Within r2SCAN+rVV10, La₃AlBr₃ (Pm3̄m) is found to have an elongation of the equilibrium shape of 1, a flatness of the equilibrium shape of 1, a mean surface energy of the equilibrium shape of 0.587 J/m² and a formation energy of a 5 nm particle of -1.326 eV per atom.

Within r2SCAN, the Ba₁₂Si₃O₅(100) surface (Ia3̄d) (remark: on the first side of (100), nearest to Ba) is found to have a barrier to splitting adsorbed H2 in r2SCAN of 0.04 eV and a transition-state energy for splitting H2 in r2SCAN of -0.14 eV.

Within r2SCAN+U+rVV10, CuMgP₂O₇ (P1̄) is found to have a density of 3.73 g/cm³ and an energy above competing phases of -15 meV/atom.

the La₂ZnSnO₆(113̄) surface (P2₁/c) was studied in r2SCAN, where its ionization potential equals 6.04 eV.

The (211) surface of TmCu4Ge2 (P42/mnm) was studied in r2SCAN (remark: on (211), O next to Tm, H to Ge and Tm), where its barrier to splitting adsorbed H2O in r2SCAN equals 0.63 eV and its transition-state energy for splitting H2O in r2SCAN equals -0.524 eV.

Zr₅C₄O (R3̄m) was studied in r2SCAN, where its density equals 6.67 g/cm³, its energy above competing phases equals 49 meV/atom, its cohesive energy equals 7.57 eV/atom and its states at Fermi level equals 0.30 per eV per atom.

HfGa (Fm3̄m) was studied in r2SCAN, where its net moment equals 0.00 μB per atom.

Within r2SCAN, Ga₂SiTe (I4̄2d) is found to have a bulk modulus of 57 GPa.

the CuMg₂AlSe₄(110) surface (Pmn2₁) was studied in r2SCAN+rVV10, where its surface energy equals 0.50 J/m².

SrMg₇Ni₁₆O₃₂ (I4̄2m) was studied in r2SCAN+U, where its bulk modulus equals 159 GPa.

In the lab, Tl2HgSnSe4 (I-42m) shows a band gap of 1.26 eV. Within HSE06, Tl₂HgSnSe₄ (I4̄2m) is found to have a calculated band gap of 1.26 eV.

the chalcopyrite magnesium germanium arsenide(110) surface was studied in r2SCAN+rVV10, where its surface energy equals 0.79 J/m².